At the Stillinger-Weber (force field) level, Cd4ZnSe3S2 (space group No. 8) shows a bulk modulus of 61 GPa. At the GGA-PBEsol level, Co replacing Al in Y3AlO6 (space group No. 146) (sublattice concentration 1/4) shows a unit cell dimension a of 5.532 Å, a unit-cell edge length c of 14.25 Å, an average nearest-neighbor distance at the 6-coordinate dopant site of 2.035 Å and a relative change in volume per atom of 0.986 %. At the SCC-DFTB (tight binding) level, the (0001) facet of hcp Ag (space group No. 194) (film 4.7 angstroms in thickness) shows a mean density of states in a window of roughly ±0.2 eV centred on EF of 0.340 states/eV per atom. At the PBEsol+D3(BJ) level, the (11-20) facet of GaBSb2 (space group No. 160) (film 8.0 angstroms in thickness) shows a valence band maximum below the vacuum level of 4.7 eV. At the SevenNet-l3i5 (machine-learned potential) level, the (11-20) facet of TaInSe2 (space group No. 187) (film 10.2 angstroms in thickness) shows a specific surface energy of 0.7 J m⁻². At the SCAN level, a neutral Nb vacancy (site 3 of 5) in TaNb5C2N4 (space group P1) (24-atom cell, from the pure elements) (remark: doubtful: it includes the strain energy of another functional's geometry) shows a defect formation enthalpy ΔHf of 2.7 eV. At the HSE06@PBE level, a 2D sheet of BiSbTe3 (space group No. 12) (1L nanosheet) shows a valence band maximum below the vacuum level of 5.3 eV. At the SevenNet-0 (machine-learned potential) level, monoclinic HfO2 shows a V/N of 12 Å3/atom. Measurements on it find a volume of 11.53 Å³/atom (diffraction). According to HSE06@PBE, the (100) facet of Ga2AlP3 (space group No. 119) (film 7.7 angstroms in thickness) has a calculated energy band gap of 2.0 eV. According to DFT-LDA, the (110) surface of Sn (space group Fm-3m) (8.5 Å film) has a mean density of states in a window of roughly ±0.2 eV centred on EF of 0.606 states/eV per atom. At the GGA-PBE level, a neutral Al vacancy in zinc-blende AlN (supercell of 54 atoms) shows a calculated largest eigenvalue gap in the neighborhood of the Fermi level of 2.138 eV and a calculated HOMO-LUMO energy gap ΔEHL of 0.040 eV. Experiment gives undoped AlN (zincblende, F-43m) a band gap of 5.34 eV. At the optB86b-vdW level, TaCrN2 (space group No. 156) shows a net magnetic moment μ of 0.3 μ_B/atom.